First-principles data

1. Cd4OS3 in Pmn21, +3% uniaxial strain along [100]: r2SCAN meta-GGA electron effective mass m* 0.14 m₀
2. Bi2Sb2STe5 in P2/m: r2SCAN meta-GGA electron effective mass m* 0.11 m₀
3. SrCu2O2 in I41/amd, +3% biaxial strain in the (100) plane, other dimensions held: r2SCAN meta-GGA electron effective mass m* 1.24 m₀
4. BaSrZr2O6 in Imm2, #44, +2% [100] uniaxial strain: AM05 electron effective mass m* 0.68 m₀
5. Mg3WN4 in C2/m, +0.5% biaxial strain in the (001) plane: HSE06 hybrid DFT electron effective mass m* 1.21 m₀
6. α-La2WO6: HISS electron effective mass m* 1.41 m₀
7. SbOBr in P4/nmm, +3% biaxial strain in the (001) plane: r2SCAN+rVV10 electron effective mass m* 0.35 m₀
8. Ag2PbSiO4 in P-6m2, #187: r2SCAN meta-GGA electron effective mass m* 0.98 m₀
9. Fr3CuAg2As2 in C2/m, #12: DFT (PBEsol) electron effective mass m* 0.28 m₀
10. C2H16B9N in P21: r2SCAN+D3(BJ) (remark: doubtful: the cell isn't fully relaxed) electron effective mass m* 1.81 m₀
11. HP1-SiS2: r2SCAN+D3(BJ) electron effective mass m* 0.56 m₀
12. BaSBr in C2/m: DFT-LDA electron effective mass m* 0.71 m₀
13. CaCu2Te2 in P-3m1, #164: r2SCAN meta-GGA electron effective mass m* 0.42 m₀
14. AuRhGeS4 in Imma, #74: WC electron effective mass m* 0.33 m₀
15. InGaP2 in P3m1, #156, -1.5% biaxial strain parallel to (0001): AM05 electron effective mass m* 0.09 m₀ [experimental value: InGaP2 (alloy, F-43m): electron mass = 0.092 m_e (film, optically detected cyclotron resonance)]
16. PbCuSeF in P4/nmm, #129: TASK (remark: doubtful) electron effective mass m* 0.63 m₀
17. ScIn3S6 in R32, #155, ordered, space group R32, 50% unlike pairs: TM electron effective mass m* 0.18 m₀
18. Cs3Rb2AuBiSb in R3m, #160: r2SCAN meta-GGA electron effective mass m* 0.20 m₀
19. BaReF6 in R-3, #148: HLE17 (remark: doubtful) electron effective mass m* 7.18 m₀
20. IrAsS in Pmn2_1, #31: DFT (PBEsol) electron effective mass m* 0.55 m₀
21. LiCa2AgCl6 in R3, at 2 GPa: r2SCAN meta-GGA electron effective mass m* 0.53 m₀
22. InScN2 in Pmc2_1, #26: r2SCAN meta-GGA electron effective mass m* 0.35 m₀
23. BaBi2S6 in P-31m, #162: HSE06 hybrid DFT electron effective mass m* 0.26 m₀
24. MgZnO2 in C2/m, +3% biaxial strain in the (001) plane, other dimensions held: DFT (PBEsol) electron effective mass m* 0.24 m₀